Computed values

PBEsol+DMFT predicts that KRbNbBr$_{2}$I$_{4}$ (C2, No. 5) has a calculated VBM–CBM gap of 0.00 eV.

r2SCAN+SOC predicts that the (100) surface of Zr6B2CS3 (C2/m) (22.5 Å film) (remark: doubtful: it includes the strain energy of another functional's geometry) has a surface energy per unit area of 1.29 J/m^2.

HISS gives a (110) surface slab of Co$_{2}$AlSi (around 8 Å in thickness, indices relative to the ordered structure's axes, outermost Al exchanged for In) (remark: doubtful) a work function φ of 4.26 eV.

PET-OMat-S (machine-learned potential) gives Mg$_{2}$Hg$_{2}$PbGe$_{3}$As$_{8}$ (C2, No. 5) a ΔH$_{f}$ of -0.07 eV/atom.

HISS predicts that the (110) surface of CaY2Au2CuIn3 (Amm2) (7.1 Å film) (remark: doubtful) has an electronic DOS in a window of about ±0.2 eV centered on the Fermi energy of 0.418 states/eV per atom.

SevenNet-0 (machine-learned potential) predicts that the NaAg$_{2}$TlSe$_{2}$(11-20) surface (P-3m1, No. 164) (4.5 Å thin film) has a surface energy per unit area of 0.24 J/m^2.

PET-OMAD-S (machine-learned potential) predicts that Zr$_{2}$Se$_{3}$Te (Cc, No. 9) (remark: doubtful: it includes the strain energy of another functional's geometry) has a ΔH$_{f}$ of -1.22 eV/atom.

r2SCAN predicts that Mg$_{8}$Ru$_{3}$RhIr$_{2}$Au$_{2}$ (Pm, No. 6) has an energy relative to the composition-weighted average of Mg$_{4}$Rh$_{2}$IrAu and Mg$_{4}$Ru$_{2}$IrAu in their R-3m forms of -0.608 meV per atom.

HISS gives the scheelite-type lutetium orthovanadate(101) surface (I4$_{1}$/a, No. 88) (13.5 Å thin film) a calculated VBM–CBM gap of 5.24 eV. Experiment gives bulk LuVO4 (I41/amd) a band gap of 3.76 eV (optical absorption).

r2SCAN gives ZrNiGa (P-62m) an electronic DOS in a window of about ±0.4 eV centered on the Fermi energy of 0.434 states/eV per atom.

RS-DDH predicts that a neutral O monovacancy (V$_{O}$) (site 1 of 5) in Sc$_{2}$Zn$_{2}$O$_{5}$ (R3m, No. 160) (36-atom supercell) has a calculated highest occupied to lowest unoccupied eigenvalue gap of 2.337 eV.

PET-OMAD-S (machine-learned potential) predicts that a neutral Sc antisite on the Sb site (Sc$_{Sb}$) in Sc$_{10}$Sb$_{3}$As$_{3}$ (P-62m, No. 189) (relative to the pure elements, supercell of 32 atoms) has a defect formation energy of 3.36 eV.